| Compound | Space group | Case | Functional | Remark | Top optical phonon [cm-1] | measured |
|---|---|---|---|---|---|---|
| TiPtNiZn | I-4m2 | -2.25% uniaxial strain along [100] | SevenNet-0 (machine-learned potential) | without LO-TO splitting | 185 | - |
| TaRuPt4 | F-43m | on the lattice of TaRuNi4 | r²SCAN | without LO-TO splitting | 529 | - |
| CdAlSbSe | R3m | - | PET-OMat-S (machine-learned potential) | without LO-TO splitting | 330 | - |
| ZnHg4S4Te | I-4 | - | r²SCAN | without LO-TO splitting | 288 | - |
| RbBaSrO6I | R3 | on the lattice of CsBaSrO6I | GGA-PBEsol | without LO-TO splitting | 664 | - |
| Ca2ScO3 | Immm | - | HSE12 | without LO-TO splitting | 439 | - |
| orthorhombic copper germanium selenide | Imm2 | +1% biaxial strain in the (010) plane, other dimensions held | PET-OMat-S (machine-learned potential) | without LO-TO splitting | 246 | - |
| Na2CsNbO4 | I-42m | -3% biaxial strain in the (001) plane, other dimensions held | r²SCAN | without LO-TO splitting | 825 | - |
| CrB-type nickel monoboride | - | +3% shear strain between [010] and [100] | MACE-MPA-0 (machine-learned potential) | without LO-TO splitting | 694 | - |
| HfPtPdAg | I-4m2 | - | GGA-PBEsol | without LO-TO splitting | 181 | - |
| cinnabar (mercuric sulfide) | - | +0.8% biaxial strain in the (11-20) plane | rVV10 | without LO-TO splitting | 310 | unstrained HgS (cinnabar, P3121): highest zone-centre phonon 347.6 cm⁻¹ (powder, Raman spectroscopy) |
| TaRuFeZn | F-43m | - | HISS | doubtful: the result may have an error that comes from the set-up or the analysis; without LO-TO splitting | 226 | - |
| C15 TaV2 | - | - | optB88-vdW | without LO-TO splitting | 360 | - |
| o-hafnium dioxide | Pca2_1 | +1% uniaxial strain along [100] | r²SCAN | without LO-TO splitting | 740 | unstrained HfO2 (P21/c): highest zone-centre phonon 773 cm⁻¹ (Raman scattering) |
| Be2SSe | P-4m2 | at 2 GPa | GGA-PBEsol | without LO-TO splitting | 647 | - |
| InAl4PAs4 | R3m | +2% biaxial strain in the (0001) plane | r²SCAN | without LO-TO splitting | 432 | - |